Formula	Symmetry	Method	Remark	Result	measured
K3Mo10O30	C2/m	r2SCAN+D3	-	magnetization M 0.0 μB/atom	-
hexagonal Laves phase YOs$_2$	-	r2SCAN+D4	-	volume per atom 18 Å^3/atom	-
B2 CoAl	Pm-3m	vdW-DF2	-	formation enthalpy -0.6 eV per atom	formation enthalpy -110 kJ/mol (thermochemical measurement)
orthorhombic CsPbBr3	Pnma	AM05	-	bulk elastic modulus 17 GPa	bulk modulus 17.5 GPa (orthorhombic perovskite, 300 K, high-pressure synchrotron powder XRD)
triclinic tetratitanium heptaoxide	P-1, No. 2	revTPSS	-	volume per atom 11 Å^3/atom	volume 10.57 Å³/atom (diffraction)
TiAl3-type VPt$_3$	-	vdW-DF2	in its own antiferromagnetic order	magnetization M 0.0 μB/atom	saturation moment per atom 0.025 μB (4.2 K, high-field magnetization to 150 kOe)
Ba2YGaTe5	Cmc21	revPBE	-	formation enthalpy -1.3 eV per atom	-
hexagonal yttrium manganate	P6$_3$cm, No. 185	B3LYP	-	calculated band-gap energy 2.9 eV	optical gap 1.28 eV (hexagonal, single crystal, 298 K, absorption edge)
half-Heusler TiCoSb	F-43m	revPBE	-	isotropic shear modulus 73.6 GPa; isotropic Young's modulus 187 GPa; isotropic Poisson's ratio 0.269; elastic tensor component C$_{11}$ 249 GPa; elastic tensor component C$_{12}$ 77.8 GPa; elastic tensor component C$_{13}$ 77.8 GPa	Young's modulus 196 GPa (sound velocities)
tetragonal ZrAu$_2$	I4/mmm, No. 139	BEEF-vdW	-	magnetization M 0.1 μB/atom	-
orthorhombic Tb$_4$GaSbS$_9$	Aea2, No. 41	rVV10	-	lattice parameter a 13.666 Å; b 14.002 Å; lattice parameter c 14.204 Å	a = 13.53, b = 13.85, c = 14.05 Å (293 K, diffraction, on the paper's own axes)
Cd2Re2O7	Fd-3m	r2SCAN+D3	-	lattice parameter a 10.205 Å	a = 10.226 Å (cubic pyrochlore, 300 K, powder X-ray diffraction)